DFT results

antifluorite Mg2Ge (Fm-3m) / r2SCAN+D3(BJ)-ATM / volume per atom: 21 Å^3/atom
La₂Br₄ICl (Amm2) / DFT-PBEsol / volume per atom: 32 Å^3/atom
Al₄P₃As (P4̄m2), +1.6% strain along [100], no Poisson relaxation / DFT-r2SCAN / E_strained − E_unstrained: 2.690 meV/atom / σ (uniaxial, tension positive): 2.540 GPa
D022 vanadium trialuminide, +6.75% [100]/[001] shear strain / DFT-HSE06 / computed Eg: 0.0 eV
cristobalite-type germania (P4₁2₁2), +1% (110) biaxial strain / r2SCAN+D3(BJ)-ATM (remark: without LO-TO splitting) / highest phonon wavenumber at q = 0 (without LO–TO splitting): 946 1/cm; vs experiment: unstrained GeO2 (rutile, P42/mnm): highest zone-centre phonon 870 cm⁻¹ (B2g Raman)
Hf₂NbC₃ (P3̄m1) / PET-OMat-S (machine-learned potential) / Voigt–Reuss–Hill shear modulus: 174.2 GPa / Young's modulus (Voigt–Reuss–Hill average): 422.9 GPa / stiffness matrix element C11: 471.6 GPa / stiffness matrix element C12: 124.4 GPa / stiffness matrix element C13: 144.5 GPa / stiffness matrix element C33: 448.6 GPa
TiRh5 (Cmmm) / DFT-HSE06 / minimum optical phonon frequency ω_min at the Γ point (imaginary modes negative): 133.4 1/cm
Ga2AlP2As (Cm), +1.6% uniaxial strain along [100], other dimensions held / GFN1-xTB (tight binding) / E_strained − E_unstrained: 2.110 meV/atom / σ (uniaxial, tension positive): 1.856 GPa
BaAgP (P6̄m2), -3% [0001] uniaxial strain / DFT-HSE06 / volume per atom: 26 Å^3/atom; vs experiment: unstrained BaAgP (P63/mmc): volume 25.76 Å³/atom (diffraction)
LiSr₂AgO₄ (P4/mmm), -1.5% [001] uniaxial strain / rVV10 (remark: without LO-TO splitting) / highest phonon wavenumber at q = 0 (without LO–TO splitting): 540 1/cm
titania-II (Pbcn), -1.5% (001) biaxial strain / DFT (LDA) / E_strained − E_unstrained: 5.565 meV/atom / average of the two in-plane principal stresses (tension taken as positive): -6.130 GPa
MgCd₄S₂Se₃ (R3m) / PET-OMAD-S+D3(BJ) (machine-learned potential) / stiffness matrix element C44: 12.42 GPa / Hill-averaged Poisson ratio: 0.386 / vL (polycrystal): 3.911 km s⁻¹ / vt (polycrystal): 1.686 km s⁻¹ / Debye temperature (elastic): 192.6 K
rocksalt strontium sulphide (Fm3̄m), +0.8% [111] uniaxial strain / DFT-HSE06 / computed Eg: 3.5 eV; vs experiment: unstrained SrS (Fm-3m): band gap 4.1 eV (298 K)
InGa₅AlAs₇ (R3m) / PET-OMat-S (machine-learned potential) / compression modulus: 58 GPa
BiSb3O8 (C2) / DFT-r2SCAN / total (electronic + ionic) dielectric constant: 21
Rh₂ZnIn (P4/mmm) / DFT (LDA) / minimum optical phonon frequency ω_min at the Γ point (imaginary modes negative): 133.0 1/cm
Al₃GaPAs₂Sb (P1) / SevenNet-0+D3(BJ) (machine-learned potential) / volume per atom: 23 Å^3/atom
KHF2 (R-3m) / DFT-PBEsol / formation energy: -2.3 eV per atom; vs experiment: KHF2 (I4/mcm): formation enthalpy -927.8 kJ/mol (298.15 K, evaluated thermochemical table)
W₄MoC₄ (I4/m) / DFT-PBEsol / volume per atom: 11 Å^3/atom
CaVZnF₆ (P312) / AM05 / minimum optical phonon frequency ω_min at the Γ point (imaginary modes negative): 102.5 1/cm
BaYB₂O₆ (R3̄) / HISS (remark: doubtful: the average over energy may be far from the value at the Fermi level itself, and can even change the other way) / near-Fermi-level density of states (DOS, window half-width ≈ 0.2 eV): 0.753 states/eV per atom
BaSrLi (I4mm) / r2SCAN+rVV10 / computed Eg: 0.0 eV
BaCoAsO₆ (P312) / HISS / volume per atom: 13 Å^3/atom
In₅P₂Sb₃ (R3m) / r2SCAN+rVV10 / formation energy: -0.2 eV per atom